Simulation summary

With PBE, we obtain for InGaAlP<sub>3</sub> in #156 (-0.75% [1-100] uniaxial strain) a lowest zone-center optical phonon frequency (negative if imaginary) of 59.65 cm^-1.
With r2SCAN, we obtain for Hf<sub>3</sub>Nb<sub>2</sub>Se<sub>10</sub> in #139 an average DOS within approximately ±0.4 eV of the Fermi level of 0.743 states/eV per atom.
With rev-vdW-DF2, we obtain for V<sub>2</sub>WMoTe<sub>8</sub> in #156 a heat of formation of -0.22 eV/atom.
Calculations on sodium manganese(III) oxide in #2 with PET-OMat-S (machine-learned potential) yield an atomic volume of 11.3 A^3/atom. Measurements on NaMnO2 (C2/m) find a volume of 10.70 Å³/atom (diffraction).
Calculations on Co<sub>3</sub>Al<sub>5</sub> in #6 (+2% isotropic strain within the (001) plane) with PBE yield an average DOS within approximately ±0.2 eV of the Fermi level of 0.691 states/eV per atom.
Calculations on Ba<sub>3</sub>ZrTi<sub>2</sub>O<sub>9</sub> in #35 (+0.8% isotropic strain within the (100) plane) with r2SCAN yield a calculated electronic band gap of 2.58 eV.
With PBEsol, we obtain for TiSe<sub>2</sub>O<sub>6</sub> in #14 (+0.8% isotropic strain within the (001) plane) a unit-cell parameter a of 4.804 Å, a b-axis lattice constant of 8.425 Å, a c lattice constant of 6.780 Å, a crystal density of 3.927 g/cm³, an average nearest-neighbor distance ⟨d<sub>NN</sub>⟩ of 1.740 Å and a minimum first-shell distance around O of 1.710 Å. When TiSe2O6 (P21/c) is measured, a = 4.741, b = 8.255, c = 6.755 Å (crystal structure determination, on the paper's own axes).
With PBE, we obtain for hafnium zirconate in #115 (+3% strain along [001], no Poisson relaxation) (remark: without LO-TO splitting) a highest-frequency Γ mode without LO–TO splitting of 635 cm^-1.